First-principles data

According to rMGGAC, tetragonal AgInSe2 (+2.4% uniaxial strain along [001]) (remark: doubtful: the run may have ended in a false, metastable or unconverged electronic or spin state) has an energy at which optical absorption first reaches 10 per micrometre of 2.586 eV, a R(589 nm) of 21.70 %, a refractive index n (λ = 589 nm) of 2.712, an extinction coefficient κ (λ = 589 nm) of 0.275, a refractive index n (λ = 193 nm) of 2.428 and an extinction coefficient κ (λ = 193 nm) of 1.676. As measured, unstrained AgInSe2 (chalcopyrite, I-42d) has a refractive index of 2.62 (at 10600 nm).
At the r2SCAN+D3(BJ)+SOC level, changchengite (IrBiS) (-3.6% uniaxial strain along [001]) shows a strain energy of 20.73 meV/atom and a uniaxial normal stress (compression negative) of -9.588 GPa.
According to HSE12, CsRb3Gd4Se8 (space group R-3m) has a C44 of 21.91 GPa, a maximum local spin moment of 7.044 μB, a Poisson's ratio ν_H in the Hill approximation of 0.245, an aggregate compressional wave velocity V_P of 3.549 km/s, a polycrystalline shear wave velocity of 2.063 km/s and a Debye temperature from elastic wave velocities of 214.7 K.
At the PET-OMat-S (machine-learned potential) level, Rh2CuAl4 (space group I4/mmm) shows a V/N of 15 A^3/atom.
According to r2SCAN, Sb2SSe2 (space group Cc) (remark: doubtful: it relaxed to a cell whose proportions differ from the given one's by over 8%) has a calculated E_gap of 1.6 eV. When Sb2SSe2 (alloy, Pnma) is measured, the band gap is 1.25 eV (nanostructure, optical absorption).
According to r2SCAN+D3(BJ), Hf2TiS4Se2 (space group P3m1) has a formation enthalpy of -1.6 eV/atom.
At the GW (G₀W₀@r2SCAN) level, MgBePbGeAs4 (space group C2) (remark: doubtful) shows a calculated E_gap of 0.5 eV.
At the r2SCAN level, Ti2Zn3Al3 (space group Pmmm) shows a V/N of 15 A^3/atom.
At the MGGAC level, Mn3FeAl4 (space group P4/mmm) shows a N(E) within ~0.2 eV of E_F of 0.675 states/eV per atom, a spin polarization near the Fermi level of -42.05 % and a maximum local spin moment of 3.163 μB.
At the HSE06 level, Pb3Sn2HgS6 (space group C2/m) shows a calculated E_gap of 0.7 eV.
According to PBEsol, VAu4 (space group C2/m) (-0.8% biaxial strain in the (001) plane) has a net spin moment of 0.0 μB per atom. As measured, unstrained VAu4 (I4/m) has a saturation moment per atom of 0.2 μB (0 K, approximate value, ordered alloy).
According to PBEsol+SOC, C12H36Cl12O6S6Tc3 (space group P-1) has a net spin moment of 0.1 μB per atom.
At the rVV10 level, NbW2MoS8 (space group P3m1) (+1.2% uniaxial strain along [1-100]) shows a N(E) within ~0.4 eV of E_F of 0.208 states/eV per atom, a strain energy of 1.522 meV/atom and a uniaxial normal stress (compression negative) of 2.166 GPa.
According to HSE06, Ta3PdIr2 (space group P4/mmm) (remark: without LO-TO splitting) has a maximum zone-center phonon frequency (no LO-TO splitting) of 184 1/cm.
At the HSE06+D3 level, C3H9ClSi (space group P21/m) (+3% biaxial strain in the (100) plane) shows a V/N of 12 A^3/atom. Experiment gives unstrained C3H9ClSi (P21/m) a volume of 11.72 Å³/atom (157 K, diffraction).
According to SevenNet-0 (machine-learned potential), Pt2In3 (space group P-3m1) (-2% uniaxial strain along [11-20]) has a V/N of 21 A^3/atom.
At the TPSS level, Ga3Al2P4As (space group R3m) (+0.5% biaxial strain in the (0001) plane) shows a directional harmonic mean hole mass ⟨1/m_h*⟩⁻¹ of 0.242 m0, a strain energy of 0.512 meV/atom and an average in-plane stress (tensile positive) of 0.897 GPa.
According to PBEsol, Ta2IrAl3 (space group P63/mmc) (at 16 GPa) has a V/N of 14 A^3/atom.
According to rev-vdW-DF2, Ni2Se3S (space group C2/m) has a N(E) within ~0.4 eV of E_F of 0.502 states/eV per atom.
According to PBEsol, Sc2HfTiRu2Co2 (space group P4mm) (+3.38% shear strain between [001] and [110]) has a net spin moment of 0.0 μB per atom.
At the r2SCAN level, Au2In2Bi (space group P-3m1) shows a density ρ of 10.99 g cm⁻³, a mean nearest-neighbour distance of 2.834 Å, a lattice parameter a of 4.584 Å, a cell length c of 6.913 Å and an average Bi-site bond length (6 nearest neighbors) of 3.096 Å.
According to HSE06, CaSbO3 (space group R-3) has an energy at which optical absorption first reaches 10 per micrometre of 3.207 eV, a R(589 nm) of 14.51 %, a refractive index n (λ = 589 nm) of 2.231, an extinction coefficient κ (λ = 589 nm) of 0.000, a refractive index n (λ = 193 nm) of 2.306 and an extinction coefficient κ (λ = 193 nm) of 0.734.
According to TM, Ti3MoAl2 (space group P4/mmm) (at 2 GPa) has a V/N of 16 A^3/atom.
According to r2SCAN+D3(BJ), C11H15AuCl2N2O2 (space group P1) (remark: doubtful) has an electron effective mass of 4.42 m0.
According to SG4, Yb2O2S (space group P-3m1) has a V/N of 15 A^3/atom.
According to mTASK, TiMnSe8 (space group P422) has a N(E) within ~0.2 eV of E_F of 0.158 states/eV per atom.
According to LAK, hexagonal close-packed Ru has a V/N of 14 A^3/atom. In the lab, it shows a volume of 13.55 Å³/atom (diffraction).
According to rev-vdW-DF2, N (space group Immm) (at 4.5 GPa) has an electron effective mass of 1.33 m0.
At the HISS+SOC level, La2HfO2 (space group I4/mmm) shows a calculated E_gap of 0.0 eV.
At the PBEsol level, HfTi3Sn2 (space group P-3m1) shows a V/N of 19 A^3/atom.
At the LDA level, Co4Ta2Si3Ge (space group Amm2) shows a N(E) within ~0.2 eV of E_F of 0.525 states/eV per atom.
According to PBEsol, SnFe3 (space group Pm-3m) has a N(E) within ~0.2 eV of E_F of 0.897 states/eV per atom, a Fermi velocity averaged over the Fermi surface of 2.395 10⁵ m/s, a spin polarization near the Fermi level of -51.31 %, a shear modulus (VRH average) of 69.52 GPa, a Hill Young's modulus E_H of 183.9 GPa and a C11 of 221.0 GPa.